| formula | symmetry | case | functional | result | experiment |
|---|---|---|---|---|---|
| cubic CsPbCl3 | Pm-3m | +2% uniaxial strain along [110] | DFT (LDA) | calculated minimum vertical band gap 1.827 eV | - |
| trigonal HfPtS<sub>4</sub> | P-3m1 | - | HSE06+D3 | calculated minimum vertical band gap 2.002 eV | - |
| CsCuF6 | R-3 | +1.5% biaxial strain in the (10-10) plane, other dimensions held | DD-RSH-CAM | calculated minimum vertical band gap 6.286 eV | - |
| Cu2CrSe4 | P-42m | - | M06-SX | calculated minimum vertical band gap 1.129 eV | - |
| monoclinic CsUO<sub>3</sub>Br | P2<sub>1</sub>/m | +2% axial strain in the [010] direction | DD-r2SCANH | calculated minimum vertical band gap 4.923 eV | - |
| trigonal LaPtSbO<sub>6</sub> | P312 | - | DFT-HSE06 | calculated minimum vertical band gap 4.324 eV | - |
| orthorhombic Sc<sub>2</sub>S<sub>3</sub> | Fddd | +0.8% axial strain in the [001] direction | DFT-HSE06 | calculated minimum vertical band gap 2.025 eV; m<sub>h</sub>* (harmonic average over directions) 0.535 mₑ; energy difference ΔE with respect to the unstrained lattice 0.467 meV atom⁻¹; σ (uniaxial, tension positive) 0.875 GPa | unstrained Sc2S3 (Fddd): band gap 2.8 eV |
| orthorhombic GaAlS<sub>3</sub> | Cmc2<sub>1</sub> | -2.25% (010) biaxial strain, out-of-plane dimension fixed | HSE06+D3 | calculated minimum vertical band gap 3.883 eV; energy difference ΔE with respect to the unstrained lattice 13.08 meV atom⁻¹; mean in-plane stress (negative in compression) -4.812 GPa | - |
| triclinic C<sub>4</sub>H<sub>8</sub>N<sub>2</sub>O<sub>2</sub>Se | P-1 | -1.5% axial strain in the [010] direction | DSH | calculated minimum vertical band gap 5.109 eV | - |
| rhombohedral MgSc<sub>2</sub>S<sub>4</sub> | R-3m | - | DFT (LDA) | calculated minimum vertical band gap 2.203 eV | MgSc2S4 (Fd-3m): band gap 3.0 eV (powder, 300 K, optical) |
| monoclinic C<sub>6</sub>H<sub>9</sub>N<sub>3</sub>S<sub>2</sub> | P2<sub>1</sub> | (001)-plane biaxial strain: +3% | DFT (LDA) | calculated minimum vertical band gap 1.813 eV | - |
| orthorhombic NaAgSe | Cmme | with the lattice vectors of NaAgS | DFT-HSE06 | calculated minimum vertical band gap 3.171 eV | - |
| rhombohedral Ca<sub>2</sub>BiI | R-3m | with the lattice vectors of Sr<sub>2</sub>BiI | DFT-HSE06 | calculated minimum vertical band gap 1.675 eV; m<sub>h</sub>* (harmonic average over directions) 0.406 mₑ | - |
| Al2Se3 | Pna21 | +1.6% uniaxial strain along [100] | DFT-HSE06 | calculated minimum vertical band gap 1.806 eV | unstrained Al2Se3 (wurtzite, P63mc): band gap 3.1 eV (298 K) |
| kesterite-type Cu<sub>2</sub>ZnGeTe<sub>4</sub> | - | +0.5% axial strain in the [001] direction | DFT-HSE06 | calculated minimum vertical band gap 0.732 eV | - |
| triclinic C<sub>4</sub>H<sub>6</sub>N<sub>4</sub>O<sub>3</sub>Te<sub>2</sub> | P-1 | - | HSEsol | calculated minimum vertical band gap 3.366 eV; m<sub>h</sub>* (harmonic average over directions) 2.374 mₑ | - |
| C2H6Mg | P21/c | - | MS2 | calculated minimum vertical band gap 2.857 eV | - |
| tetragonal CaWO<sub>4</sub> | - | - | evGW@r2SCAN | calculated minimum vertical band gap 7.090 eV; median optical excitation energy 11.74 eV | - |
| monoclinic ZrO<sub>2</sub> | P2<sub>1</sub>/c | sheared by +3% between the [010] and [100] axes | evGW@r2SCAN | calculated minimum vertical band gap 5.917 eV | unstrained ZrO2 (monoclinic, P21/c): smallest direct gap 5.3 eV (electron energy loss spectroscopy) |
| Ac2SH4 | R-3m | - | DSH | calculated minimum vertical band gap 3.957 eV | - |
| rhombohedral LaAlP<sub>2</sub>O<sub>6</sub> | R-3m | at a pressure of 10 GPa | DFT-HSE06 | calculated minimum vertical band gap 4.411 eV | - |
| orthorhombic Pb<sub>2</sub>SiO<sub>4</sub> | Pnma | - | DD-RSH-CAM | calculated minimum vertical band gap 5.265 eV | - |
| tetragonal TiSiO<sub>4</sub> | I4<sub>1</sub>/a | +3% axial strain in the [110] direction | DFT-HSE06 | calculated minimum vertical band gap 4.065 eV | - |
| Ge2Te3 | P1 | on the lattice of Sn2Te3 | DFT-r2SCAN | calculated minimum vertical band gap 0.676 eV | - |
| trigonal YSiTe<sub>3</sub> | P-31m | - | HSE06+D3 | calculated minimum vertical band gap 1.735 eV | - |
| monoclinic Ag<sub>2</sub>CdS<sub>2</sub> | P2<sub>1</sub>/c | - | DFT-r2SCAN | calculated minimum vertical band gap 0.431 eV | - |
| SO2 | Aea2 | at 3 GPa | r2SCAN+D3(BJ) | calculated minimum vertical band gap 3.399 eV | - |
| trigonal ordered In<sub>0.5</sub>Al<sub>0.5</sub>As | P3m1 | (11-20)-plane biaxial strain: -2% | evGW0@r2SCAN | calculated minimum vertical band gap 1.710 eV | - |
| rhombohedral InGa<sub>3</sub>Al<sub>2</sub>N<sub>6</sub> | R3 | (11-20)-plane biaxial strain: -2% | HSE06@PBE | calculated minimum vertical band gap 3.341 eV | - |
| PbTaNbV2O11 | R3m | -2% biaxial strain in the (0001) plane | DFT-r2SCAN | calculated minimum vertical band gap 2.832 eV | - |
| cubic SrMgYTaO<sub>6</sub> | F-43m | - | DFT-PBEsol | calculated minimum vertical band gap 3.167 eV | - |
| cubic CsNa<sub>2</sub>As | Fm-3m | - | DFT-HSE06 | calculated minimum vertical band gap 1.187 eV | - |